Simulation summary

Compound	Space group	System	Functional	Remark	Result	expt.
AgCuSn	I4mm	-	HSEsol	-	theoretical Eg 0.00 eV	-
InTeS	Cmcm	-	PBEsol+D3(BJ)+SOC	-	theoretical Eg 0.00 eV	-
BaSr₂CaSe₄	P2/m	uniaxial ε_[100] = -3%, ε⊥ = 0	HSE	-	theoretical Eg^dir 2.817 eV; uniaxial normal stress (compression negative) -2.536 GPa	-
SrCu2Sn2	C2/m	+2% uniaxial strain along [001]	PET-MAD-S 1.6 (machine-learned potential)	without LO-TO splitting	highest optical phonon frequency at Γ 197 cm⁻¹	-
BaSrCdP₂	Cmc2₁	-	PBE0	-	bulk elastic modulus 45 GPa	-
Zn2SnO4	I41/amd	at 9 GPa	DD-r2SCANH	-	theoretical Eg^dir 3.778 eV	-
Hf3ZrS2	P-3m1	-	PET-OMat-S (machine-learned potential)	-	ΔHf -1.03 eV atom⁻¹	-
Ca2N2S	C2/c	+1.6% uniaxial strain along [010]	GGA-PBEsol	-	V/N 17.0 Å3/atom	-
MgLu₃O	Pm-3m	-	WC	-	theoretical Eg 0.00 eV	-
Ta₄Zr₂C₃	P31m	-	GGA-PBEsol	-	V/N 14.5 Å3/atom	-
TiS₂	Pbca	-	r²SCAN	-	V/N 17.3 Å3/atom	TiS2 (C2/m): volume 39.12 Å³/atom (diffraction)
scheelite-type YVO₄	-	-	HSE	-	theoretical Eg 4.38 eV	YVO4 (zircon, I41/amd): band gap 3.8 eV (single crystal, optical absorption and reflectance)
CoAg3Zn4	P4/mmm	-	GGA-PBEsol	-	average DOS within approximately ±0.2 eV of the Fermi level 0.330 states/eV per atom; polycrystalline shear modulus in the Voigt-Reuss-Hill approximation 44.68 GPa; Hill-averaged Young's modulus 119.8 GPa; c11 181.8 GPa; c12 88.04 GPa; c13 113.8 GPa	-
BaAgGa	P4/nmm	-	GGA-PBEsol	without LO-TO splitting	highest optical phonon frequency at Γ 150 cm⁻¹	-
CaZn₃O₄	Amm2	-	M08-SO	-	theoretical Eg 5.30 eV	-
Sc₂NiAl	P4/mmm	-	LAK	doubtful: it includes the strain energy of another functional's geometry	ΔHf -0.44 eV atom⁻¹	-
Cs2AuAs	Cmcm	+1.5% biaxial strain in the (001) plane	r²SCAN	without LO-TO splitting	highest optical phonon frequency at Γ 198 cm⁻¹	-
A15 Mo3Si	Pm-3n	on the lattice of Ti3Si	WC	-	average DOS within approximately ±0.2 eV of the Fermi level 0.537 states/eV per atom	-
FrPtCl6	R-3m	-	GGA-PBEsol	-	c33 27.98 GPa; c44 2.40 GPa; highest phonon frequency at q = 0 for the cell used in the calculation 344.5 cm⁻¹; Poisson's ratio νH in the Hill approximation 0.399; polycrystalline longitudinal elastic wave velocity vl 1.904 km s⁻¹; vt (polycrystal) 0.781 km s⁻¹	-
In₂AsBi	I-42d	-	HSE	-	ΔHf -0.19 eV atom⁻¹	-
CuP₂	P2₁/c	-	GW (G₀W₀@PBEsol)	-	theoretical Eg 1.22 eV	band gap 1.55 eV (optical absorption edge at room temperature)
La2Pd2PNO2	P4mm	-	HSE	-	theoretical Eg 0.00 eV	-
RbTlInNbTe4	I222	-	r²SCAN	-	effective mass of electrons 0.90 m_0	-
BeZn5SSe5	Pm	at 1.5 GPa	B1WC	-	theoretical Eg^dir 2.682 eV	-
Ni3AgN	Pm-3m	+3% biaxial strain in the (001) plane	r²SCAN	-	magnetic moment per atom 0.25 μB per atom	-
SnPtSe4	Imma	-	PET-MAD-S 1.6 (machine-learned potential)	-	ΔHf -0.43 eV atom⁻¹	-
Zr₃Pd₄P₄	I-42m	-	SCAN	doubtful: it includes the strain energy of another functional's geometry	ΔHf -0.93 eV atom⁻¹	-
La2Rh4NiPdB2	I4/mmm	-	GGA-PBEsol	-	min. optical phonon freq. at Γ (imag. as negative) 48.99 cm⁻¹	-
PdAl₂	Fm-3m	-	HSE	-	ΔHf -0.72 eV atom⁻¹	-
TaW₄	I4/mmm	-	GGA-PBEsol	-	resistivity ρ at 300 K 4.2 μΩ-cm	Ta0.2W0.8 (alloy, Im-3m): resistivity 10.5 μΩ cm (polycrystal, powder metallurgy, read from smoothed curve)
Zr₂GeSnO₈	I-4	-	GGA-PBEsol	-	static dielectric constant 31.6	-
Sc₃Al₂AgSe₈	R3m	-	GGA-PBEsol	doubtful: the gap is so narrow that the bands may be inverted	reciprocal of the direction-averaged inverse hole effective mass 0.353 m_0	-